First-principles data

Q: What does DFT-PBE give for Fe_Ni (site 2 of 3) in Ni3Ag3Sn2 (P-4m2) (dopant: Fe, 8.33%)?
A: The a-axis lattice constant is 4.345 Å, the c is 6.781 Å, the average distance from the impurity site to the 8 nearest atoms is 2.710 Å and the lattice volume change on a per-atom basis is 0.347 %.

Task: estimate the DFT-PBEsol result for the (11-20) surface of Mg3ZnSe4 (R-3m) (7.6 Å thick film).
Answer: CBM depth below vacuum 3.9 eV

Task: estimate the DFT-r2SCAN result for the (110) surface of titanium dioxide(B) (7.2 Å thick film).
Answer: CBM depth below vacuum 4.4 eV
As measured, TiO2 (phase not stated) has an electron affinity of 4.8 eV (single crystal, (110) face, derived from measured work function minus bulk Fermi level depth, UPS and conductivity).

Q: What does DFT-PBEsol give for the (100) surface of ScPdZn (Cmcm) (4.3 Å thick film)?
A: The work function φ is 4.1 eV.

Task: estimate the rSCAN result for N_O (next to 1 Hf and 2 Ti) in hafnium titanate (Cm) (dopant: N, 12.5%).
Answer: net magnetic moment of the simulation cell (spin only) 1 μ_B and maximum local spin moment 0.572 μ_B

Task: estimate the HSE06@PBE result for the (010) surface of Al3PAsSb (Cm) (8.2 Å thick film).
Answer: CBM depth below vacuum 4.0 eV

Q: What does MACE-MPA-0+D3(BJ) (machine-learned potential) give for Ge2HfSiN4O2 (P1)?
A: The volume per atom is 14 A^3/atom.

Q: What does HSE06@PBE give for the (11-20) surface of CaCdF4 (R-3m) (5.7 Å thick film)?
A: The CBM depth below vacuum is 2.5 eV.

Task: estimate the DFT (LDA) result for the (100) surface of InGaSeTe (C2) (8.4 Å film).
Answer: CBM depth below vacuum 4.2 eV

Task: estimate the DFT-PBE result for sodium niobate (R3m).
Answer: calculated bandgap 2.3 eV
Measurements on NaNbO3 (Pbcm) find an optical gap of 3.5 eV (at an unstated temperature, by electron energy-loss spectroscopy, on a polycrystal).

Task: estimate the PET-OMat-S (machine-learned potential) result for MnCoF4 (Cmmm) (remark: not the ground state).
Answer: volume per atom 13 A^3/atom

Q: What does PBE+rVV10L give for SiGe (P3m1) (remark: doubtful: it includes the strain energy of another functional's geometry)?
A: The E_f is 0.0 eV per atom.

Q: What does DFT-PBEsol give for Al substituting for Si in TiSiC2 (R3m) (under -1% of biaxial strain in the (0001) plane (on the ordered crystal's own axes), 1 in 16)?
A: The a-axis lattice constant is 3.138 Å, the c is 16.10 Å, the average distance from the impurity site to the 4 nearest atoms is 2.020 Å and the lattice volume change on a per-atom basis is 0.155 %.

Task: estimate the DFT-HSE06 result for the (11-20) surface of Al2CTe (R3m) (7.3 Å thick film).
Answer: CBM depth below vacuum 3.6 eV

Q: What does DFT-r2SCAN give for SnSiGe2 (P-4m2)?
A: The volume per atom is 25 A^3/atom.

Q: What does DFT (LDA) give for the (100) surface of GaAlAs2 (Pmn21) (8.1 Å film)?
A: The VBM depth below vacuum is 5.5 eV.